DFT results

Crystal	Space group	Case	lab value	Functional	Result
B2 cobalt aluminide	Pm-3m, no. 221	+2.25% uniaxial strain along [110]	-	GGA-PBEsol	volume 11 Å³ per atom
soda niter (sodium nitrate)	-	-	volume 12.69 Å³/atom (diffraction)	GGA-PBE	volume 13 Å³ per atom
tetragonal VHfB₂	P4/mmm, no. 123	-	-	GGA-PBE	volume 12 Å³ per atom
tetragonal TaHfC₂	P4/mmm, no. 123	-	-	MACE-MPA-0 (machine-learned potential)	volume 12 Å³ per atom
tetragonal ordered ZnS₀.₅Se₀.₅	P-4m2, no. 115	+3% biaxial strain in the (001) plane	-	GGA-PBEsol	shear modulus (Hill average) 30.77 GPa; Young's modulus (Hill average) 79.74 GPa; elastic constant C11 113.9 GPa; elastic constant C12 31.41 GPa; elastic constant C13 53.93 GPa
zinc-blende GaAs	F-43m	-3% biaxial strain in the (001) plane, other dimensions held	-	GFN1-xTB (tight binding)	energy relative to the unstrained cell 17.81 meV/atom; mean in-plane stress, positive in tension -4.329 GPa
tetragonal AlRhRuTa	P4mm, no. 99	-	-	PET-OMat-S (machine-learned potential)	formation energy -0.7 eV per atom
trigonal ordered Ge₀.₂₅Si₀.₇₅	P3m1, no. 156	-1% uniaxial strain along [0001]	-	SCAN	hole mass (harmonic mean over directions) 0.220 m_e; energy relative to the unstrained cell 1.412 meV/atom; uniaxial stress, positive in tension -2.122 GPa
TiNbN2	P-6m2	on the lattice of TiMoN2	Ti0.5Nb0.5N (alloy, Fm-3m): plasma energy 8.57 eV (film, ellipsometry), plasma energy 8.67 eV (film, ellipsometry)	r²SCAN	density of states within about 0.2 eV of the Fermi level 0.569 states/eV per atom; mean Fermi velocity 2.536 10⁵ m/s; Drude plasma energy (mean over directions) 3.475 eV; Drude plasma energy (in the basal plane) 3.811 eV; Drude plasma energy (along c) 2.679 eV; resistivity times mean free path, ρλ (mean over directions) 12.31 10⁻¹⁶ Ω m²
zinc-blende boron arsenide	-	+2.4% uniaxial strain along [001]	unstrained BAs (zincblende, F-43m): density 5.22 g/cm³ (300 K)	GGA-PBEsol	density 5.175 g/cm³; mean distance to the nearest neighbour 2.075 Å; shortest distance from As to its first shell of neighbours 2.075 Å; longest distance from As to its first shell of neighbours 2.075 Å; mean transverse strain -0.453 %
tetragonal Al₂GaP₂As	I-4m2, no. 119	-	-	r²SCAN	hole mass (harmonic mean over directions) 0.284 m_e
trigonal MoHfC	P3m1, no. 156	-	-	LDA	volume 14 Å³ per atom